Simulation summary

With r²SCAN, we obtain for W2C (P-31m) a ΔE_f of 0.01 eV/atom. When W2C (hexagonal) is measured, the formation enthalpy is -26.4 kJ/mol (298 K).

With GGA-PBEsol, we obtain for YPt (P63/mmc) a magnetic moment per atom of 0.00 μB/atom.

With GGA-PBEsol, we obtain for Cu2MnAl Heusler alloy (Fm-3m) a G-modulus of 50 GPa and a Young's modulus (Y) of 135 GPa. Experimentally, Cu2MnAl (Fm-3m) has a shear modulus of 50.9 GPa (300 K, Hill average of the elastic constants measured by Michelutti et al.) and a Young's modulus of 132.2 GPa (300 K, Hill average of the elastic constants measured by Michelutti et al.).

Calculations on PdIn2O4 (Immm) with r2SCAN+rVV10 yield a G-modulus of 36 GPa and a Young's modulus (Y) of 101 GPa.

Calculations on Si3O3(PO4)2 (P-1) with r2SCAN+rVV10 yield a cell volume per atom of 13.4 A^3/atom.

With r²SCAN, we obtain for a (101)-oriented surface of Mg8Cd8Sn16P31N (P1) a surface energy of 0.78 J m⁻².

With r²SCAN, we obtain for a (111)-oriented surface of Li3Au5 (Cmmm) (slab: large) a H adsorption energy (r2SCAN) of -0.03 eV, a S adsorption energy (r2SCAN) of -1.00 eV and a hydrogen adsorption energy minus sulfur adsorption energy with the r2SCAN meta-GGA functional of 0.97 eV.

With r²SCAN, we obtain for Mg2ZnN2 (P63/mmc) a magnetic moment per atom of 0.00 μB/atom.